{"compound": "rhombohedral FeLaO3", "space_group": "R-3c", "method": "HSE06", "V/N [Å³ per atom]": 12, "experiment": "FeLaO3 (Pnma): volume 12.10 Å³/atom (50 K, diffraction)"}
{"compound": "CuAsTe", "space_group": "C2/m", "method": "r²SCAN+rVV10", "magnetic moment [μB per atom]": 0.0}
{"compound": "TaLi6RbO6", "space_group": "R-3m", "method": "HSE06", "theoretical minimum vertical gap between the valence and conduction bands [eV]": 6.39}
{"compound": "SnRu2", "space_group": "Pnma", "method": "r²SCAN", "magnetic moment [μB per atom]": 0.0}
{"compound": "double perovskite IrMgLa2O6", "method": "PBEsol", "bulk modulus B0 [GPa]": 159}
{"compound": "Mo2NiP", "space_group": "C2/m", "system": "(001) surface, slab: large", "method": "learned potential, on a structure that it relaxed and DFT didn't", "E_ads(N) from an ML potential on its own relaxed geometry without DFT relaxation [eV]": -1.77, "E_ads(O) from an ML potential on its own relaxed geometry without DFT relaxation [eV]": -1.76, "MLIP-predicted adsorption energy difference (N minus O) at the MLIP-optimized geometry without DFT reoptimization [eV]": -0.01}
{"compound": "Zr3GeSi", "space_group": "Cmmm", "method": "r²SCAN", "bulk modulus B0 [GPa]": 134}
{"compound": "pseudobrookite Ti2MgO5", "method": "r²SCAN", "V/N [Å³ per atom]": 11, "experiment": "volume 11.37 Å³/atom (diffraction)"}
{"compound": "MgCd2Te3", "space_group": "Cc", "method": "HSE06", "V/N [Å³ per atom]": 35}
{"compound": "In3CuP2Te2", "space_group": "P-4m2", "method": "r²SCAN+rVV10", "V/N [Å³ per atom]": 28}
{"compound": "Be5Co3", "space_group": "Cmmm", "system": "(1 0 0) surface plane, spin-unpolarized", "method": "r²SCAN", "workfunction [eV]": 4.6}
{"compound": "Mg2AsN3", "space_group": "Cmc2_1", "system": "O in an interstitial position (O_i)", "method": "the study of a defect (r²SCAN, against HSE06's band edges)", "E_f(defect) at EF = (EV + EC)/2 for the most favorable chemical potentials [eV]": 4.75, "interstitial formation energy at mid-gap (elemental reference) [eV]": 0.14}
{"compound": "Sc3Si5", "space_group": "P-62m", "system": "(20-21) surface plane", "method": "r²SCAN+rVV10", "workfunction [eV]": 4.1}
{"compound": "SnGaInO5", "space_group": "P2/m", "method": "r²SCAN", "bulk modulus B0 [GPa]": 157}
{"compound": "Pd4DyP2", "space_group": "P4_2/mnm", "method": "r²SCAN", "ΔEf [eV atom⁻¹]": -0.9}
{"compound": "Hf36O", "space_group": "P3m1", "system": "no spin", "method": "r²SCAN", "ΔEf [eV atom⁻¹]": -0.1}
{"compound": "V2Co2RaO8", "space_group": "I4_1/acd", "method": "r²SCAN+U", "shear elastic modulus [GPa]": 49, "elastic modulus [GPa]": 125}
{"compound": "BiGa17O42As6", "space_group": "P1", "method": "r²SCANh", "theoretical fundamental gap including spin–orbit effects [eV]": 3.06, "crystallographic density Dx [g/cm³]": 5.40, "E_hull (compound itself excluded from the hull) [meV per atom]": 41}
{"compound": "NaMo6Se8", "space_group": "R-3", "method": "LDA", "bulk modulus B0 [GPa]": 61}
{"compound": "CdI2-type SiS2", "system": "C in an interstitial position (C_i)", "method": "r²SCAN+rVV10, against HSE06's band edges", "defect donor level below the conduction band edge [eV]": 0.55, "acceptor charge transition level referenced to the VBM [eV]": 2.19, "deepest defect energy level (above the VBM or below the CBM, whichever is closer) [eV]": 0.84}
{"compound": "Mn2Al2As", "space_group": "C2/m", "system": "(10-1) surface", "method": "r²SCAN", "specific surface energy [J m⁻²]": 1.1}
{"compound": "Sn2Zr6O", "space_group": "P4/mnc", "system": "(1 0 1) surface plane", "method": "the study of adsorption in HSE06 (starting from r²SCAN's structures)", "Ead of H using HSE06 [eV]": -1.35}
{"compound": "Ru2NiCeB2", "space_group": "Cmmm", "system": "(2 0 1) surface plane", "method": "r²SCAN", "remark": "on (201), with the saddle 0.60 eV below the gas", "DFT-r2SCAN reaction barrier for H2O dissociation starting from the free molecule and clean surface [eV]": 0.00}
{"compound": "Tb5Ge3C", "space_group": "C2/m", "system": "spin-unpolarized", "method": "r²SCAN", "V/N [Å³ per atom]": 23}